First-principles data

| crystal | symmetry | case | functional | remark | result | measured |
|---|---|---|---|---|---|---|
| CaCd3F8 (calcium cadmium fluoride) | Pm-3m, no. 221 | - | PBEsol | - | V/N 13 A^3/atom | - |
| Ba2Fe2Rh2SbAs3 | C2 | - | r²SCAN | - | V/N 22 A^3/atom | - |
| CoPd3 | P4/mmm | -2% biaxial strain in the (001) plane | r²SCAN | - | density of states within about 0.2 eV of the Fermi energy 0.906 states/eV per atom; ⟨vF⟩ 4.159 10⁵ m/s; near-EF spin polarization -56.84 %; maximum local spin moment 2.213 μ_B; strain energy 7.763 meV per atom; average of the two in-plane principal stresses (tension taken as positive) -4.708 GPa | unstrained CoPd3 (phase not stated): ordered moment = 2 μB (for Co, neutron diffraction) |
| Fe2CoPb intermetallic | F-43m, no. 216 | - | r²SCAN | - | density of states within about 0.2 eV of the Fermi energy 0.833 states/eV per atom; ⟨vF⟩ 3.089 10⁵ m/s; near-EF spin polarization -60.84 %; maximum local spin moment 2.994 μ_B | - |
| SrMgCu2Ga2 intermetallic | P-3m1, no. 164 | - | r²SCAN | - | V/N 20 A^3/atom | - |
| Zn4Se3Te | P3m1, no. 156 | - | HSE06 | - | computed lowest direct bandgap 1.526 eV | - |
| NiAu3Al8 | Pm-3m | - | optB88-vdW | - | V/N 18 A^3/atom | - |
| HfPtS3Se | Cm, no. 8 | - | rVV10 | doubtful: the gap is so narrow that the bands may be inverted | CBM effective mass 0.44 m_0 | - |
| CuTlGeS4 | I-4, no. 82 | - | PBEsol | - | hole effective mass (harmonic mean over directions) 0.279 m_0; modulus of rigidity (Hill average) 18.87 GPa; polycrystalline Young's modulus (Hill) 48.45 GPa; single-crystal elastic constant C11 53.61 GPa; single-crystal elastic constant C12 23.78 GPa | - |
| Al2GeSe | I-42d | +1% biaxial strain in the (001) plane | PBEsol | - | strain energy 1.290 meV per atom; average of the two in-plane principal stresses (tension taken as positive) 0.865 GPa | - |
| BaCa | P-3m1 | - | HSE03+SOC | - | computed E_gap 0.0 eV | - |
| HfTiSi (hafnium titanium silicide) | P-62m, no. 189 | - | LDA | - | computed E_gap 0.0 eV | - |
| LaNbO4 | Cmc21 | - | HSE06 | - | V/N 14 A^3/atom | LaNbO4 (C2/c): volume = 13.85 Å³/atom (diffraction) |
| BaSrPb2Sb2O | Imm2 | - | PBEsol | - | Γ-point frequency of the computational cell's topmost phonon branch 301.9 cm^-1 | - |
| SnP3 | Pmm2 | - | HSE06 | - | lowest zone-center optical phonon frequency (negative if imaginary) -219.1 cm^-1 | - |
| Mg5ZnO6 | P-3m1 | +2.25% biaxial strain in the (0001) plane | revM11 | - | computed lowest direct bandgap 11.23 eV | - |